First-principles data

hcp Lu
functional: AM05
N(E) within ~0.2 eV of E$_{F}$: 1.633 states/eV per atom
avg. Fermi velocity v$_{F}$: 3.057 10⁵ m/s

CdHg3S4 in P-43m
functional: DFT-LDA
V/N: 24.5 Å3/atom

NiAgCu$_{2}$ in I4/mmm
functional: MACE-MPA-0 (machine-learned potential)
V/N: 13.2 Å3/atom

rock-salt TiC
functional: DFT (PBE)
V/N: 10.2 Å3/atom
observed: volume = 10.13 Å³/atom (diffraction)

zinc-blende SiGe in F$\bar{4}$3m, (001) in-plane biaxial strain of -1.6%
functional: GFN1-xTB (tight binding)
minimum optical phonon frequency ω$_{min}$ at the Γ point (imaginary modes negative): 341.4 cm^-1

face-centered cubic Pd, +1.12% shear, axes [110] and [001]
functional: DFT (PBEsol)
EPC constant λ: 0.347
electronic mean free path at T = 300 K: 7.561 nm

HfRh3 in Pm-3m, -3.6% biaxial strain in the (001) plane
functional: WC
calculated band gap E$_{g}$: 0.00 eV
observed: unstrained HfRh3 (Cu3Au type, Pm-3m): band gap = 0 eV (a metal, no gap)

NiCuSn in I4mm
functional: LAK
N(E) within ~0.2 eV of E$_{F}$: 0.367 states/eV per atom
avg. Fermi velocity v$_{F}$: 7.496 10⁵ m/s
ħω_p (directional average): 6.510 eV
in-plane Drude plasma frequency: 6.531 eV
Drude plasma energy ħω_p along the c axis: 6.467 eV
orientation-averaged ρλ product: 9.333 10⁻¹⁶ Ω m²

HfMoWC2 in R3m
functional: DFT (r2SCAN)
ΔH$_{f}$: -0.25 eV atom⁻¹

Na3As-type Na$_{3}$Sb
functional: DFT (PBEsol)
calculated direct gap E$_{g}$,dir: 0.418 eV
observed: band gap = 1.1 eV (hexagonal, n-type photocathode)

zinc-blende SiC, (110) in-plane biaxial strain of +2%
functional: PBEsol on HSE06 bands+SOC
direction-averaged μ$_{e}$ at 300 K: 1885 cm²/(V s)
average electron mobility in the strained plane at 300 K: 1996 cm²/(V s)
electron mobility perpendicular to the strained plane at 300 K: 1663 cm²/(V s)
hole mobility μ$_{h}$ at 300 K (averaged over directions): 389.2 cm²/(V s)
average hole mobility in the strained plane at 300 K: 171.6 cm²/(V s)
out-of-plane hole mobility at 300 K (normal to the strain plane): 824.4 cm²/(V s)
observed: unstrained SiC (3C, F-43m): hole mobility = 0.004 m²/(V s) (300 K); unstrained SiC (β, F-43m): electron mobility = 0.1 m²/(V s) (300 K, intrinsic)

Al in Fm-3m, +0.8% biaxial strain in the (111) plane
functional: DFT-LDA
basal-plane resistivity scaling figure of merit (ρ$_{0λ}$): 4.871 10⁻¹⁶ Ω m²
ρλ along the c-axis: 4.981 10⁻¹⁶ Ω m²
strain-induced change in total energy: 1.028 meV atom⁻¹
⟨σ$_{∥}$⟩ (tension positive): 1.298 GPa